| crystal | space group | case | functional | remark | result | lab value |
|---|---|---|---|---|---|---|
| RuMoIr2Si8 | P2/m | - | PBE | doubtful: it includes the strain energy of another functional's geometry | formation energy referenced to the Cmmm phases of RuMo3Si8 and RuIr3Si8 89.51 meV per atom | - |
| ordered In0.25Ga0.75Se0.75S0.25 | No. 156 | P substitutional on Se (PSe) (site 1 of 3), 1 of 12 replaced | PBE+D3(BJ) | - | lattice parameter along the a axis 3.806 Å; lattice parameter c 15.79 Å; average of the 3 shortest interatomic distances from the doping site 2.331 Å; change in average atomic volume -1.421 % | - |
| ordered GaP0.25As0.5Sb0.25 | No. 25 | - | PBEsol | doubtful: the gap is so narrow that the bands may be inverted | m_h* (harmonic average over directions) 0.057 m0 | - |
| Ga5AlTe3Se3 | - | 2D form | HSEsol | doubtful: it includes the strain energy of another functional's geometry | mixing energy relative to isostructural Al2TeSe and Ga2TeSe sheets 7.554 meV per atom | - |
| ordered W0.5Mo0.5SeTe | No. 6 | - | optB88-vdW | - | m_h* (harmonic average over directions) 1.196 m0 | - |
| Hg2Zn3S5 | P1 | neutral Hg-on-S antisite (site 2 of 5), 30-atom cell, from the pure elements | r2SCAN+SOC | doubtful: it includes the strain energy of another functional's geometry | ΔE_f 4.40 eV | - |
| ordered V3Sn0.5Si0.5 | No. 200 | - | PBE | doubtful | DOS near E_F (about ±0.4 eV) 1.133 states/eV per atom | - |
| Sn2Si3CGe4 | No. 44 | Al substitutional on Si (AlSi) (site 3 of 3), 1 of 9 replaced | PBE | - | substitution energy -0.05 eV | - |
| RuO2 | P42/mnm | (001) surface, 7.7 Å film | PBE | doubtful: it includes the strain energy of another functional's geometry | surface energy γ 1.71 J/m2 | - |
| Si3C5 | No. 156 | - | TPSS | doubtful: it includes the strain energy of another functional's geometry | ΔH_mix from the P63/mmc end members C and Si 136.5 meV per atom | - |
| NiPtSi2 | No. 99 | (110) facet, 9.2 Å thick film | revPBE | - | calculated electronic band gap 0.00 eV | - |
| tungsten diarsenide | No. 12 | (100) facet, 11.9 Å thick film | PBEsol | - | DOS near E_F (about ±0.2 eV) 0.572 states/eV per atom | - |
| Zr4CN3 | No. 65 | - | PBE+SOC | - | DOS near E_F (about ±0.4 eV) 0.296 states/eV per atom | - |
| Ag | Fm-3m | (110) surface, 5.7 Å film | LDA | - | workfunction 4.58 eV | work function = 4.52 eV (single crystal, (110) face, photoelectric) |
| lithium hydroxide | No. 129 | Pb substitutional on Li (PbLi), biaxial ε_∥ = -1% on (001), doping level 1/8 | LDA | doubtful | cell spin magnetic moment 0.010 μB; highest spin magnetic moment among all atomic sites 0.001 μB | - |
| iron | No. 225 | (111) facet, 7.9 Å thick film | LDA | doubtful | DOS near E_F (about ±0.2 eV) 2.264 states/eV per atom | - |
| ordered Sn0.75Ge0.25O2 | No. 71 | neutral O vacancy (VO) (site 2 of 3), 24-atom supercell, referenced to the pure elements | MACE-MPA-0 (machine-learned potential) | - | ΔE_f 4.11 eV | - |
| zinc-blende germanium carbide | - | - | r2SCAN+rVV10 | - | average volume per atom 12.0 Å3/atom | - |
| Cs2PdI6 | I4/mmm | - | LDA | - | calculated minimum vertical band gap 0.706 eV | - |
| antimony triselenide | No. 62 | 2D form, 1-layer slab | PBEsol+D3 | - | ionization energy 5.21 eV | Sb2Se3 (orthorhombic, Pbnm setting, Pnma): ionisation energy = 5.13 eV ((100) face, XPS valence band edge and secondary electron cut-off) |
| ordered W0.5Mo0.5Si | No. 187 | neutral Si vacancy (VSi), 36-atom supercell, referenced to the pure elements | PBE | - | ΔE_f 3.55 eV | - |
| tetragonal platinum(II) sulfide | - | (101) facet, 12.1 Å thick film | PET-OMat-S (machine-learned potential) | - | surface energy γ 0.81 J/m2 | - |
| CdPbSSe | No. 160 | - | PBEsol | - | calculated electronic band gap 0.50 eV | - |
| W2InLiO6 | No. 225 | - | PET-MAD-S 1.6 (machine-learned potential) | - | G_Hill 99.68 GPa; VRH-averaged elastic modulus E 259.7 GPa; maximum phonon frequency at Γ (simulation cell) 810.9 cm-1; Poisson's ratio (Hill) 0.303; longitudinal wave velocity of the polycrystalline aggregate 6.623 km/s; isotropic aggregate V_S 3.522 km/s | - |
| nickel monoaluminide | - | (110) surface slab, around 12 angstroms thick, outermost aluminum swapped out for tin | PBEsol | - | average nearest-neighbor distance ⟨d_NN⟩ 2.463 Å; geometric thickness (center to center of the outermost atoms) 11.05 Å; distance from a substituted site to the nearest host atom in the film 2.548 Å | - |
| NaSi2N3 | No. 36 | - | optB88-vdW | - | average volume per atom 10.9 Å3/atom | volume = 10.59 Å³/atom (293 K, diffraction) |
| NbC | P63/mmc | (11-20) surface, 6.2 Å film | PBE | - | DOS near E_F (about ±0.2 eV) 0.436 states/eV per atom | - |
| Ta2TiC3 | Immm | (001) surface, 18.8 Å film | r2SCAN | - | workfunction 4.02 eV | - |
| NiTeSe | No. 156 | (11-20) facet, 5.5 Å thick film | PBEsol | - | average nearest-neighbor distance ⟨d_NN⟩ 2.358 Å; extent of the slab's atomic coordinates along the surface normal 3.753 Å; minimum interatomic distance 2.293 Å | - |
| ordered Zr0.75Hf0.25O2 | No. 38 | - | PBE | - | calculated largest eigenvalue gap in the neighborhood of the Fermi level 4.096 eV; calculated electronic gap between occupied and empty levels 4.096 eV | - |
| TaC | - | (001) film, about 13 Å thick, with Mo for the outermost Ta | PW91 | - | DOS near E_F (about ±0.2 eV) 0.431 states/eV per atom | - |
| Ti4TaHf3Si8 | No. 6 | - | PBEsol | - | lattice parameter along the a axis 5.074 Å; lattice parameter b 3.664 Å; lattice parameter c 13.46 Å | - |